Computed values

CrGe₃ (#164) was studied in r2SCAN meta-GGA, where its max. atomic moment equals 2.91 Bohr magnetons, its net magnetization equals 0.00 T and its magnitude of the spin polarisation P at the Fermi energy equals 0.00 %.

As measured, CrSbS3 (Pnma) has an ordered moment of 2.37 μB (for Cr, neutron powder diffraction). CrSbS₃ (#148) was studied in r2SCAN+rVV10, where its max. atomic moment equals 2.68 Bohr magnetons, its net magnetization equals 0.00 T and its ferromagnetic stabilization energy relative to the lowest competing magnetic order equals -7.3 meV per magnetic atom.

Within r2SCAN meta-GGA, FeHgSn₂ (#41) is found to have a max. atomic moment of 2.68 Bohr magnetons, a net magnetization of 0.00 T, a magnitude of the spin polarisation P at the Fermi energy of 0.00 % and a ferromagnetic stabilization energy relative to the lowest competing magnetic order of -17 meV per magnetic atom.

Within r2SCAN meta-GGA, NbO₂ (#61) (remark: the magnetic order is undecided) is found to have a max. atomic moment of 0.44 Bohr magnetons, a net magnetization of 0.00 T, a magnitude of the spin polarisation P at the Fermi energy of 0.00 % and a ferromagnetic stabilization energy relative to the lowest competing magnetic order of -1.1 meV per magnetic atom.

Ag₃RuCl₆ (#12) was studied in r2SCAN+rVV10, where its max. atomic moment equals 0.70 Bohr magnetons, its net magnetization equals 0.00 T and its ferromagnetic stabilization energy relative to the lowest competing magnetic order equals -5 meV per magnetic atom.

CoIr₂S₅ (#11) was studied in HSE06+D3, where its max. atomic moment equals 2.34 Bohr magnetons, its net magnetization equals 0.00 T and its ferromagnetic stabilization energy relative to the lowest competing magnetic order equals -125 meV per magnetic atom.

Within GGA-PBEsol, VCoAu (P4/nmm) (remark: the magnetic order is undecided) is found to have a max. atomic moment of 0.43 Bohr magnetons, a net magnetization of 0.00 T, a magnitude of the spin polarisation P at the Fermi energy of 0.00 % and a ferromagnetic stabilization energy relative to the lowest competing magnetic order of -3 meV per magnetic atom.

Within r2SCAN meta-GGA, CuGaO3 (R3c) is found to have a max. atomic moment of 0.90 Bohr magnetons, a net magnetization of 0.00 T and a ferromagnetic stabilization energy relative to the lowest competing magnetic order of -113 meV per magnetic atom.

Within r2SCAN meta-GGA, Co₈Sn (#148) is found to have a max. atomic moment of 2.02 Bohr magnetons, a net magnetization of 1.62 T, a magnitude of the spin polarisation P at the Fermi energy of 71 % and a ferromagnetic stabilization energy relative to the lowest competing magnetic order of 184 meV per magnetic atom.

Within r2SCAN+rVV10, Ca₅Sb₃ (#193) (remark: the magnetic order is undecided) is found to have a max. atomic moment of 0.07 Bohr magnetons, a net magnetization of 0.05 T and a magnitude of the spin polarisation P at the Fermi energy of 22 %.

Within r2SCAN meta-GGA, Sc₆Mn₃Ni₆RuGa₂ (#12) (remark: the magnetic order is undecided) is found to have a max. atomic moment of 3.09 Bohr magnetons, a net magnetization of 0.13 T, a magnitude of the spin polarisation P at the Fermi energy of 3 % and a ferromagnetic stabilization energy relative to the lowest competing magnetic order of -176 meV per magnetic atom.

NiBTe3 (Pnnm) was studied in r2SCAN+rVV10, where its max. atomic moment equals 0.68 Bohr magnetons, its net magnetization equals 0.00 T, its magnitude of the spin polarisation P at the Fermi energy equals 0.00 % and its ferromagnetic stabilization energy relative to the lowest competing magnetic order equals -23 meV per magnetic atom.

Al₂RhO₅ (#15) was studied in r2SCAN meta-GGA (remark: the magnetic order is undecided), where its max. atomic moment equals 0.40 Bohr magnetons, its net magnetization equals 0.13 T, its magnitude of the spin polarisation P at the Fermi energy equals 24 % and its ferromagnetic stabilization energy relative to the lowest competing magnetic order equals 0.0 meV per magnetic atom.

Within r2SCAN meta-GGA, Li₃MgMn₄SiAs₃ (#25) is found to have a max. atomic moment of 3.67 Bohr magnetons, a net magnetization of 0.00 T, a magnitude of the spin polarisation P at the Fermi energy of 0.00 % and a ferromagnetic stabilization energy relative to the lowest competing magnetic order of -343.7 meV per magnetic atom.

Within r2SCAN meta-GGA, Zr₂Mn₅Sn₃ (#139) is found to have a max. atomic moment of 4.10 Bohr magnetons, a net magnetization of 0.68 T, a magnitude of the spin polarisation P at the Fermi energy of 25 % and a ferromagnetic stabilization energy relative to the lowest competing magnetic order of -77 meV per magnetic atom.

CrAu₇Bi (#12) was studied in r2SCAN meta-GGA, where its max. atomic moment equals 3.78 Bohr magnetons, its net magnetization equals 0.00 T, its magnitude of the spin polarisation P at the Fermi energy equals 0.00 % and its ferromagnetic stabilization energy relative to the lowest competing magnetic order equals -90 meV per magnetic atom.

MnTcO3 (Pnma) was studied in r2SCAN+U, where its max. atomic moment equals 4.17 Bohr magnetons, its net magnetization equals 0.00 T and its ferromagnetic stabilization energy relative to the lowest competing magnetic order equals -152 meV per magnetic atom.

LiCo₂Ge (#225) was studied in r2SCAN meta-GGA, where its max. atomic moment equals 0.60 Bohr magnetons, its net magnetization equals 0.00 T, its magnitude of the spin polarisation P at the Fermi energy equals 0.00 % and its ferromagnetic stabilization energy relative to the lowest competing magnetic order equals -6 meV per magnetic atom.

In2VAsSe6 (P1) was studied in r2SCAN+rVV10 (remark: the magnetic order is undecided), where its max. atomic moment equals 1.30 Bohr magnetons, its net magnetization equals 0.05 T, its magnitude of the spin polarisation P at the Fermi energy equals 34 % and its ferromagnetic stabilization energy relative to the lowest competing magnetic order equals 0.0 meV per magnetic atom.

Within r2SCAN meta-GGA, Cr₇Ge (#123) is found to have a max. atomic moment of 2.74 Bohr magnetons, a net magnetization of 0.23 T and a magnitude of the spin polarisation P at the Fermi energy of 88 %.

CoMnFeCrN4 (Pc) was studied in r2SCAN meta-GGA, where its max. atomic moment equals 3.29 Bohr magnetons, its net magnetization equals 0.27 T and its magnitude of the spin polarisation P at the Fermi energy equals 100 %.

Within r2SCAN+U, CuFeO3 (R-3) is found to have a max. atomic moment of 3.82 Bohr magnetons, a net magnetization of 0.72 T and a ferromagnetic stabilization energy relative to the lowest competing magnetic order of -255 meV per magnetic atom.

Ra₂BaIrO₆ (#12) was studied in r2SCAN meta-GGA, where its max. atomic moment equals 1.19 Bohr magnetons, its net magnetization equals 0.00 T and its ferromagnetic stabilization energy relative to the lowest competing magnetic order equals -37 meV per magnetic atom.

Within r2SCAN+rVV10, Cu₃AgPO₂ (#1) (remark: the magnetic order is undecided) is found to have a max. atomic moment of 0.72 Bohr magnetons, a net magnetization of 0.03 T, a magnitude of the spin polarisation P at the Fermi energy of 13 % and a ferromagnetic stabilization energy relative to the lowest competing magnetic order of 0.0 meV per magnetic atom.

NiFeAl2S5 (Pnma) was studied in r2SCAN+rVV10, where its max. atomic moment equals 3.34 Bohr magnetons, its net magnetization equals 0.00 T and its ferromagnetic stabilization energy relative to the lowest competing magnetic order equals -122 meV per magnetic atom.

ScMoO₂ (#2) was studied in r2SCAN meta-GGA, where its max. atomic moment equals 1.32 Bohr magnetons.

Na₉Ni₇Al₁₂O₃₆ (#12) was studied in r2SCAN meta-GGA (remark: the magnetic order is undecided), where its max. atomic moment equals 0.89 Bohr magnetons, its net magnetization equals 0.02 T and its ferromagnetic stabilization energy relative to the lowest competing magnetic order equals 0.0 meV per magnetic atom.

Within HSE06 hybrid DFT, Ca2SnTcO6 (P21/c) is found to have a max. atomic moment of 1.69 Bohr magnetons, a net magnetization of 0.00 T and a ferromagnetic stabilization energy relative to the lowest competing magnetic order of -119 meV per magnetic atom.

Within r2SCAN+rVV10, ordered Cr₂Se₀.₅S₂.₅ (#1) (remark: the magnetic order is undecided) is found to have a max. atomic moment of 2.65 Bohr magnetons, a net magnetization of 0.00 T and a ferromagnetic stabilization energy relative to the lowest competing magnetic order of -22 meV per magnetic atom.

Ti₂Fe₂CuSb₂ (#160) was studied in r2SCAN meta-GGA, where its max. atomic moment equals 1.90 Bohr magnetons, its net magnetization equals 0.00 T and its magnitude of the spin polarisation P at the Fermi energy equals 0.00 %.

K4Ti2ZnAs4 (P-42m) was studied in r2SCAN meta-GGA (remark: the magnetic order is undecided), where its max. atomic moment equals 0.89 Bohr magnetons, its net magnetization equals 0.08 T and its ferromagnetic stabilization energy relative to the lowest competing magnetic order equals 0.0 meV per magnetic atom.

Within r2SCAN meta-GGA, GdAlO₂ (#31) (remark: the magnetic order is undecided) is found to have a max. atomic moment of 7.29 Bohr magnetons, a net magnetization of 0.16 T, a magnitude of the spin polarisation P at the Fermi energy of 1 % and a ferromagnetic stabilization energy relative to the lowest competing magnetic order of -15 meV per magnetic atom.